PBEsol run on SrZn5 in P6/mmm finished: density of electronic states g(E) within roughly 0.2 eV on either side of the Fermi level = 0.337 states/eV per atom
PET-OMAD-S (machine-learned potential) run on NaHF2 in I4/mcm finished: lowest ω_opt(Γ) (< 0 if imaginary) = 87.55 cm^-1
PBEsol run on rock-salt NaCl finished: bulk modulus B = 26 GPa [lab value: bulk modulus = 26.6 GPa (4.2 K)]
PBEsol run on ZrTaC2 in P-6m2 (remark: doubtful) finished: phonon-limited in-plane resistivity ρ_ab at 300 K = 44.89 micro-ohm cm
PBEsol run on NaLi2Rh3O6 in C2/m finished: mean Na–neighbor distance (6 nearest neighbors) = 2.269 angstrom, mean Li–neighbor distance (6 nearest neighbors) = 2.230 angstrom
PET-OMAD-S (machine-learned potential) run on Y3MgTl2 in P-3m1 finished: VRH shear modulus G = 25.88 GPa, E_VRH = 67.18 GPa, highest phonon frequency at q = 0 for the cell used in the calculation = 234.1 cm^-1, mixing energy relative to YTl and YMg in the Pm-3m structure = -60.91 meV per atom, Poisson's ratio (Voigt–Reuss–Hill average) = 0.298, longitudinal wave velocity of the polycrystalline aggregate = 3.472 km s⁻¹
PBEsol run on ordered Ge0.75Si0.25 in P-4m2 finished: elastic tensor component C33 = 126.6 GPa, elastic tensor component C44 = 65.02 GPa, Poisson's ratio (Voigt–Reuss–Hill average) = 0.212, empirical-model Hv = 8.050 GPa, longitudinal wave velocity of the polycrystalline aggregate = 5.604 km s⁻¹, S-wave velocity of the polycrystalline material = 3.388 km s⁻¹
HSE06@PBE run on fluorite-type SrCl2 in Fm-3m, +3% biaxial strain in the (001) plane, other dimensions held finished: calculated band gap = 6.3 eV [lab value: unstrained SrCl2 (Fm-3m): band gap = 7.5 eV]
PBEsol run on half-Heusler LiZnAs in F-43m, at 4 GPa finished: mean atomic volume = 16 A^3/atom
r2SCAN run on cubic ZrC, 4 GPa finished: density of electronic states g(E) within roughly 0.2 eV on either side of the Fermi level = 0.134 states/eV per atom, free-carrier plasma energy averaged over all directions = 3.215 eV, ρ_0λ averaged over transport directions = 32.96 10⁻¹⁶ Ω m²
PBEsol run on bct Sn in I4/mmm finished: elastic tensor component C44 = 23.76 GPa, free-carrier plasma energy averaged over all directions = 11.34 eV, bare in-plane plasma frequency ω_p,ab = 11.46 eV, free-carrier plasma energy in the c direction = 11.11 eV, ρ_0λ averaged over transport directions = 6.121 10⁻¹⁶ Ω m², bulk resistivity × MFP, basal plane = 5.970 10⁻¹⁶ Ω m²
revPBE run on B1 SiC finished: calculated band gap = 0.0 eV [lab value: SiC (α, P63mc): band gap = 3.02 eV (indirect)]